According to hybrid DFT (HSE06), cubic ZnCo2Ga (Fm-3m, No. 225) has a mean atomic volume of 11.4 Å3/atom.

At the GFN1-xTB (tight binding) level, GaP (P42/mnm) shows a mean atomic volume of 23.7 Å3/atom. Experimentally, GaP (F-43m) has a volume of 20.24 Å³/atom (diffraction).

At the MACE-MPA-0 (machine-learned potential) level, LiAgO (Cmmm) shows a G_VRH of 37.26 GPa, an E_VRH of 96.31 GPa, a maximum phonon frequency at Γ (simulation cell) of 598.5 cm^-1, a Poisson's ratio νH in the Hill approximation of 0.292, a vL (polycrystal) of 4.724 km s⁻¹ and an isotropic aggregate VS of 2.560 km s⁻¹.

According to PET-MAD-S 1.6 (machine-learned potential), PtSO4 (I-4) has an elastic constant C44 of 28.45 GPa, a Poisson's ratio νH in the Hill approximation of 0.244, a vL (polycrystal) of 4.541 km s⁻¹, an isotropic aggregate VS of 2.643 km s⁻¹ and an elastic Debye temperature θD of 380.0 K.